Calculated properties

formula & space group & case & experiment & theory & remark & result \\
\hline
0.96 µm Al$_2$AsSb film with a doping density of 1 × 10^15 cm^-3 & - & - & - & VASP (PBE) & - & reverse breakdown voltage 31.0 V; log₁₀ J$_{tun}$ at breakdown -5.21 A/cm²; threshold for impact ionisation by electrons 2.34 eV; electron drift velocity v$_n$ at electrical breakdown 0.624 10⁷ cm/s \\
Ruddlesden-Popper Ba2PbO4 & I4/mmm & (001) surface & - & r2SCAN+rVV10 & - & surface energy σ 0.77 J/m^2 \\
Be$_2$IrSr & R$\bar{3}$m, rhombohedral & - & - & r²SCAN & - & volume 17.8 Å³ per atom \\
MgPd$_3$ & P6$_3$/mmc, hexagonal & - & - & r²SCAN & - & ρ$_{calc}$ 9.35 g/cm³; decomposition energy ΔE$_d$ (compound minus competing phases) 22 meV/atom; cohesive energy (E$_{coh}$) 3.95 eV/atom; total density of states (TDOS) at E$_F$ 1.13 per eV per atom \\
C54 titanium digermanide & Fddd, orthorhombic & (111) facet & - & r²SCAN & - & work function Φ 4.42 eV \\
GeO$_2$ doped to 10^18.3 cm⁻³ with gallium and grown at 700 °C in 10^−0.5 bar of hydrogen with the anion chemical potential a fraction 0.9 of the way from the anion-poor to the anion-rich limit & - & - & - & our DFT code (r2SCAN) & hydrogen from H2 or its compound with the anion, whichever gives it the lower chemical potential & 300 K Fermi level 0.105 eV; acceptor ionisation energy 0.112 eV; base-10 logarithm of the equilibrium solubility in cm⁻³ 19.55; supersaturation in energy terms -0.438 eV \\
HgIn$_2$S$_4$ (mercury indium sulfide) & Pmm2, orthorhombic & - & HgIn2S4 (Fd-3m): volume = 22.57 Å³/atom (diffraction) & r²SCAN & - & volume 26.2 Å³ per atom \\
K3SbS4 & Cmc21 & - & - & r2SCAN+rVV10 & - & E$_{form}$ -1.08 eV/atom \\
NaLi4H5 & I4/m & - & - & r²SCAN & - & E$_{form}$ -0.40 eV/atom \\
−0.2%-strained NC–Si–CH$_2$–Si(O)(O)–F dimer structure & - & - & - & r2SCAN ΔSCF with a full core hole & - & ΔE$_B$(O 1s) -0.62 eV; Si 2p core-level shift of the right atom 2.93 eV \\
Ag3Pd/Pd(111), 150 °C & - & - & - & RPBE & - & minimum site-exchange energy with the second layer 0.15 eV \\
InAsO$_4$ (indium(III) arsenate) & I4$_1$/a, tetragonal & - & InAsO4 (phase not stated): formation enthalpy = -233.8 kcal/mol, or -1.69 eV/atom (298 K) & r2SCAN+rVV10 & - & E$_{form}$ -1.65 eV/atom \\
Cu$_2$P$_2$Th & P$\bar{3}$m1, trigonal & (01$\bar{1}$1) facet & - & r2SCAN+rVV10 & - & surface energy σ 0.91 J/m^2 \\
Si: the Si(001) surface with 4 Cl and 2 Si added, structure 4ee9f7 & - & - & - & our DFT code (PBEsol) & - & relative energy (starting structure = 0) -0.73 eV \\
F$_6$Li$_3$Rh & R3, rhombohedral & start: r²SCAN & - & GW (G₀W₀@r2SCAN) & - & calculated E$_{gap}$ 6.51 eV \\
10^16 cm⁻³ P-doped CuGaSe$_2$ from growth at 950 °C, Cu share 1 and anion share 1 & - & - & - & our DFT code (r2SCAN) & - & acceptor ionisation energy 0.0408 eV \\